DFT results

When YBi7Ti6O24 (P1) is calculated with DFT (r2SCAN), the net spin moment is 0.0 Bohr magnetons per atom.

When RbSnGeSbTe (P42) is calculated with hybrid DFT (HSE06), the calculated E_gap is 0.5 eV.

When the (170) surface of Nb6Si5 (Ibam) is calculated with DFT (r2SCAN), the surface energy per unit area is 2.3 J/m2.

When BiThNSe2 (P4/nmm) (temperature: 600, bands: hse06, carriers: holes, doping: 19) is calculated with perturbation theory (r2SCAN), the high-frequency dielectric constant used as input to AMSET is 16.7.

We ran hybrid DFT (HSE06) on BiCuTeSe (R3m) and found that its mean atomic volume is 28 Å³ per atom.

When Mg2TeS (R3m) is calculated with an independent-particle absorption spectrum (r2SCAN+rVV10, shifted to HSE06's gap), the calculated energy of the absorption threshold above the fundamental gap is 1.07 eV, the optical birefringence at 589 nm is 0.011 and the real refractive index (589 nm) is 2.27.

When Li2LuYFe2H12 (F-43m) (temperature: 300) is calculated with Boltzmann equation in r2SCAN, the average lattice thermal conductivity at 300 K (r2SCAN) is 3.19 W/(m K), the lowest directional κ_L at 300 K (r2SCAN, phonon BTE) is 3.19 W/(m K), the lattice thermal conductivity anisotropy ratio κ_max/κ_min at 300 K (BTE, r2SCAN) is 1.00 and the mean phonon Γ/ω (r2SCAN, 300 K) is 3.5 %.

We ran DFT (r2SCAN) on MnGeO4 (Pmmm) and found that its mean atomic volume is 9 Å³ per atom.

We ran DFT (r2SCAN) on NdZn2Ge2 (I4/mmm) and found that its Allen-Dynes logarithmic average frequency ω_ln calculated with the r2SCAN functional is 9.2 meV, its clean-limit London penetration depth (r2SCAN) is 47 nm, its ξ_0 (clean limit, r2SCAN) is 139 nm, its r2SCAN superconducting gap anisotropy on the Fermi surface is 22 % and its λ⟨ω²⟩ (r2SCAN) is 137 meV².

We ran r2SCAN+rVV10 on Ba6Pt2TlBi (Amm2) and found that its mean atomic volume is 40 Å³ per atom.

When Fe2GeO5 (Imm2) is calculated with r2SCAN+U, the ΔE_f is -1.7 eV atom⁻¹.

We ran hybrid DFT (HSE06) on CuCrS2 (P21/m) and found that its calculated E_gap is 1.7 eV. Measurements on CuCrS2 (R3m) find a band gap of 0.83 eV (nanostructure, UV-vis-NIR absorption).

When the (110) surface plane of silicon ditelluride (SiTe2) (Ibam) is calculated with DFT (r2SCAN), the ionization potential is 5.2 eV.

When Rb2HgGe (Cmcm) is calculated with hybrid DFT (HSE06), the calculated E_gap is 0.6 eV.

When Be2GeSiN4 (I-42m) is calculated with DFT (r2SCAN), the mean atomic volume is 9 Å³ per atom.

We ran r2SCAN+rVV10 on YWB4 (021) (Cmmm) and found that its E_vac − E_F is 3.6 eV.